| formula | symmetry | case | method | remark | result | observed |
|---|---|---|---|---|---|---|
| CdPbSe2 | P-4m2 | - | revPBE | - | hole mass (harmonic mean over directions) 0.719 m_e | - |
| smithsonite (ZnCO3) | No. 167 | - | DFT-PBEsol | - | static permittivity 9.9 | static permittivity 9.5 (smithsonite) |
| CuAu-ordered GaAlN2 | P-4m2 | -1% biaxial strain in the (001) plane | HSE06@PBE | - | computed smallest direct gap 4.221 eV | - |
| zinc-blende GaAs | F-43m | at 1 GPa | DFT-PBEsol | - | mean lattice thermal conductivity at 300 K 37.20 W/(m K); mean lattice thermal conductivity at 300 K with a single isotope of each element 38.04 W/(m K) | GaAs (F-43m) at ambient pressure: thermal conductivity 46 W/(m K) (typical value) |
| rorisite (CaFCl) | No. 129 | +1.5% equibiaxial strain in (001) | DFT (LDA) | doubtful | hole mass (harmonic mean over directions) 1.468 m_e | - |
| rock-salt MgS | - | -1% equibiaxial strain in (001) | DFT-PBEsol | without LO-TO splitting | top optical phonon 267 cm-1 | unstrained MgS (Fm-3m): highest zone-centre phonon 240 cm⁻¹ (infrared spectroscopy) |
| half-Heusler ScPtSb | F-43m | - | GW (G0W0 from PBEsol) | - | computed band gap 0.81 eV | - |
| C40 VSi2 | - | - | DFT-r2SCAN | doubtful: it includes the strain energy of another functional's geometry | energy of formation -0.45 eV/atom | formation enthalpy -125.6 kJ/mol (hexagonal) |
| rock-salt LaS | Fm-3m | -0.8% biaxial strain in the (001) plane | DFT-PBE | - | density of states within about 0.2 eV of the Fermi level 0.577 states/eV per atom; mean Fermi velocity 6.866 10⁵ m/s; Drude plasma energy (mean over directions) 5.731 eV; Drude plasma energy (in the basal plane) 5.762 eV; Drude plasma energy (along c) 5.667 eV; resistivity times mean free path, ρλ (mean over directions) 11.14 10⁻¹⁶ Ω m² | - |
| ordered Cd0.5Hg0.5S | No. 115 | - | DFT-PBEsol | - | shear modulus (Hill average) 16.56 GPa; Young's modulus (Hill average) 45.58 GPa; highest zone-centre vibration of the computed cell 282.6 cm⁻¹; energy of mixing from HgS and CdS in the F-43m structure 3.683 meV/atom; Poisson's ratio (Hill average) 0.376; longitudinal speed of sound in a polycrystal 3.659 km/s | - |
| wurtzite GaN | P63mc | +0.8% biaxial strain in the (11-20) plane | GFN1-xTB (tight binding) | - | volume 13.1 Å³/atom | unstrained GaN (P63mc): volume 11.52 Å³/atom (diffraction) |
| L12 MgAg3 | - | ε_biax = -2.4% in the (001) plane, all other strains zero | DFT-r2SCAN | - | density of states within about 0.2 eV of the Fermi level 0.260 states/eV per atom; mean Fermi velocity 13.12 10⁵ m/s; Drude plasma energy (mean over directions) 9.003 eV; Drude plasma energy (in the basal plane) 8.942 eV; Drude plasma energy (along c) 9.122 eV; resistivity times mean free path, ρλ (mean over directions) 8.537 10⁻¹⁶ Ω m² | - |
| HfN | No. 194 | - | DFT-r2SCAN | doubtful | mean Fermi velocity 5.103 10⁵ m/s | - |
| RhIrAl2 | No. 123 | - | PET-OMAD-S (machine-learned potential) | - | shear modulus (Hill average) 107.1 GPa; Young's modulus (Hill average) 274.3 GPa; elastic constant C11 328.8 GPa; elastic constant C12 148.5 GPa; elastic constant C13 150.2 GPa; elastic constant C33 320.4 GPa | - |
| TiTa3 | No. 65 | cell parameters taken from TiMo3 | DFT-r2SCAN | - | density of states within about 0.2 eV of the Fermi level 1.343 states/eV per atom; mean Fermi velocity 4.032 10⁵ m/s; Drude plasma energy (mean over directions) 7.326 eV; resistivity times mean free path, ρλ (mean over directions) 4.968 10⁻¹⁶ Ω m² | - |
| cubic perovskite KTaO3 | - | -3.6% equibiaxial strain in (001) | GW (G0W0 from PBEsol) | - | computed smallest direct gap 4.125 eV | unstrained KTaO3 (Pm-3m): smallest direct gap 4.15 eV (295 K, spectroscopic ellipsometry) |